DFT results

Q: What does r2SCAN+SOC give for TiIr3 (P63/mmc)?
A: The E_form is -0.7 eV atom⁻¹.

Task: estimate the PBEsol result for Rb2KTlCl4 (P2/m).
Answer: E_form -1.7 eV atom⁻¹

Q: What does LDA give for RbLiS (P4/nmm)?
A: The volume is 22 Å³/atom.
When it is measured, the volume is 23.67 Å³/atom (diffraction).

Q: What does MS1 give for Nb2Ta (C2/m) (+1.5% uniaxial strain along [100])?
A: The volume is 18 Å³/atom.

Task: estimate the GW (G₀W₀@HSE06) result for CsK2Br3 (Immm) (at 2 GPa).
Answer: calculated smallest valence-to-conduction band gap at the same k-point 7.348 eV

Task: estimate the DD-RSH-CAM result for TiP2O6F2 (P-3m1) (+1.5% biaxial strain in the (0001) plane).
Answer: calculated band gap 6.5 eV

Q: What does WC give for NiPd2Zn (Fm-3m)?
A: The volume is 13 Å³/atom.

Q: What does rVV10 give for ordered SnSSe0.5Te0.5 (P3m1)?
A: The lowest zone-center optical phonon frequency (negative if imaginary) is 24.30 cm⁻¹.

Q: What does MACE-MPA-0 (machine-learned potential) give for ordered Mg0.125Zn0.875O (P3m1) (-1.5% biaxial strain in the (0001) plane)?
A: The ΔE vs. the undeformed cell is 3.797 meV atom⁻¹ and the mean in-plane normal stress in the tension-positive convention is -3.329 GPa.

Task: estimate the PBEsol result for Au5In (R32).
Answer: lowest zone-center optical phonon frequency (negative if imaginary) 42.64 cm⁻¹, phonon-limited in-plane resistivity ρ_ab at room temperature 8.255 uOhm cm, c-axis electron-phonon resistivity at room temperature 7.676 uOhm cm, λ_ep 0.370 and mean free path of electrons at room temperature 13.46 nm

Task: estimate the HISS result for Rb2GaH5 (I4mm).
Answer: lowest zone-center optical phonon frequency (negative if imaginary) -376.1 cm⁻¹

Q: What does r2SCAN give for hexagonal YSi2 (+2.4% shear strain between [0001] and [1-100])?
A: The mean distance to the closest neighbouring atom is 2.586 Å, the shortest center-to-vertex distance in the Y coordination polyhedron is 3.049 Å and the maximum distance from Y to its first-shell neighbors is 3.122 Å.

Q: What does MEAM (force field) give for PdCo8 (I4/mmm) (+3% biaxial strain in the (001) plane)?
A: The lowest zone-center optical phonon frequency (negative if imaginary) is 141.2 cm⁻¹.

Task: estimate the r2SCAN result for FrAgO2 (Cmcm).
Answer: static k value 7

Q: What does HSE06 give for Zr5Co (P4/mmm)?
A: The mean density of states in a window of roughly ±0.2 eV centred on E_F is 0.829 states/eV per atom, the VRH shear modulus G is 42.53 GPa, the polycrystalline Young's modulus (Hill) is 112.7 GPa, the second-order elastic constant C11 is 170.6 GPa, the second-order elastic constant C12 is 79.33 GPa and the second-order elastic constant C13 is 82.76 GPa.

Q: What does PBEsol give for V2Mn3Al (Cmmm) (+0.8% uniaxial strain along [100]) (remark: doubtful)?
A: The mean density of states in a window of roughly ±0.2 eV centred on E_F is 0.620 states/eV per atom, the spin polarization around the Fermi energy is -73.01 %, the largest local magnetic moment (spin contribution) is 1.014 μ_B, the ΔE vs. the undeformed cell is 0.752 meV atom⁻¹ and the uniaxial stress (tension positive) is 2.489 GPa.